First-principles data

1. Ti2InN in P63/mmc, biaxially strained by -0.8% in the (10-10) plane: PBEsol computed energy band gap 0.00 eV; vs expt.: unstrained Ti2InN (Cr2AlC type, P63/mmc): band gap 0 eV (a metal, no gap)
2. ordered Mg0.25Cd0.5Hg0.25S in I-42m: vdW-DF3-opt2 volume 24.7 Å3/atom
3. ordered Pb3ZnTe0.5S0.5Se3 in I4mm: r2SCAN ΔE_f -0.52 eV/atom
4. GaAlP2 in P3m1, -1% biaxial strain in the (0001) plane: PBEsol (remark: without LO-TO splitting) highest optical phonon frequency at Γ 445 cm-1
5. anti-CdI2-type Ta2C: TPSS volume 13.8 Å3/atom; vs expt.: volume 13.77 Å³/atom (293 K, diffraction)
6. SrAgPb in P-62m: PET-MAD-S 1.6 (machine-learned potential) (remark: doubtful: it relaxed to a cell whose proportions differ from the given one's by over 8%; without LO-TO splitting) highest optical phonon frequency at Γ 118 cm-1
7. ScP in P-6m2: AM05 volume 18.9 Å3/atom; vs expt.: ScP (Fm-3m): volume 18.74 Å³/atom (diffraction)
8. Mg2GeTe4 in I-42m, on the lattice of Mg2SiTe4: SevenNet-l3i5+D3(BJ) (machine-learned potential) G_VRH 7.31 GPa, modulus of elasticity (Hill average) 20.04 GPa, elastic stiffness c11 34.99 GPa, elastic stiffness c12 16.75 GPa, elastic stiffness c13 29.95 GPa, elastic stiffness c33 39.53 GPa